MACE-MPA-0 (machine-learned potential) run on ZrGaAl (P4/nmm) finished: compression modulus = 106 GPa
DFT (r2SCAN) run on BaY2Se3 (P-3m1) finished: compression modulus = 65 GPa
GAM run on NaGeCl3 (R3c) finished: compression modulus = 9 GPa
PET-OMat-S (machine-learned potential) run on Rh2Cu3 (I4/mmm) finished: compression modulus = 172 GPa
DFT-PBEsol run on ZrTiGe2Si2 (C2/m) finished: compression modulus = 127 GPa
DFT-PBEsol run on SrMgNI (P63mc) finished: compression modulus = 56 GPa
PET-OMAD-S (machine-learned potential) run on Lu2AuCuGe2 (P3m1) finished: compression modulus = 100 GPa
PET-OMat-S (machine-learned potential) run on Ca2PdPtGe6 (Amm2) finished: compression modulus = 75 GPa
DFT-PBEsol run on CsLiZrF6 (P312) finished: compression modulus = 23 GPa
DFT (r2SCAN) run on cubic mercury(II) fluoride finished: compression modulus = 107 GPa; vs lab value: bulk modulus = 94.4 GPa (powder, high-pressure X-ray diffraction)
PET-OMat-S (machine-learned potential) run on WRuCoCu (Pmmm) finished: compression modulus = 242 GPa
PET-OMat-S (machine-learned potential) run on ordered Ga0.5Al0.5P0.25Sb0.75 (R3m) finished: compression modulus = 51 GPa
PET-OMat-S (machine-learned potential) run on TiMoN (P4/nmm) finished: compression modulus = 239 GPa
DFT (r2SCAN) run on TlInS2 (R3m) finished: compression modulus = 52 GPa
DFT-PBEsol run on ordered Ba0.5Sr0.5In (P4/mmm) finished: compression modulus = 29 GPa
DFT-PBEsol run on TiPtO4 (I41md) finished: compression modulus = 243 GPa
PET-OMAD-S (machine-learned potential) run on TaRhPt2 (P4/mmm) finished: compression modulus = 265 GPa
DFT-PBEsol run on TaNiAl (Imma) finished: compression modulus = 203 GPa
PET-OMat-S+D3(BJ) (machine-learned potential) run on barium antimonate (BaSb2O6) (Pbam) finished: compression modulus = 126 GPa
MACE-MPA-0+D3(BJ) (machine-learned potential) run on GaZn2SbSO5 (P1) finished: compression modulus = 127 GPa
SevenNet-0 (machine-learned potential) run on strontium hexafluorogermanate (SrGeF6) (Fm-3m) finished: compression modulus = 51 GPa
DFT-PBEsol run on zinc silicate (Zn2SiO4) (I-42m) finished: compression modulus = 108 GPa
hybrid DFT (HSE06) run on NbNiSi (Imma) finished: compression modulus = 233 GPa
SevenNet-0 (machine-learned potential) run on TiPb2O6 (P-31m) finished: compression modulus = 128 GPa
SevenNet-0 (machine-learned potential) run on Cu3AuSb8 (C2/m) (remark: doubtful: it relaxed to a cell whose proportions differ from the given one's by over 8%) finished: compression modulus = 63 GPa
PET-OMat-S (machine-learned potential) run on CdSc2S4 (P-42m) finished: compression modulus = 27 GPa
DFT-PBEsol run on YRu2SiP (I4mm) finished: compression modulus = 178 GPa
SevenNet-0 (machine-learned potential) run on MnV2S4 (P-1) (remark: not the ground state) finished: compression modulus = 47 GPa
hybrid DFT (HSE06) run on NaAgIn2S2Te2 (C2) finished: compression modulus = 33 GPa
N12 run on Ca2CN2Cl2 (C2/m) finished: compression modulus = 53 GPa
PET-OMat-S (machine-learned potential) run on Ti3AuN (P63/mmc) finished: compression modulus = 152 GPa
MACE-MPA-0 (machine-learned potential) run on LaTaN2O (Ima2) (remark: doubtful: the cell is unstable against strain in DFT) finished: compression modulus = 190 GPa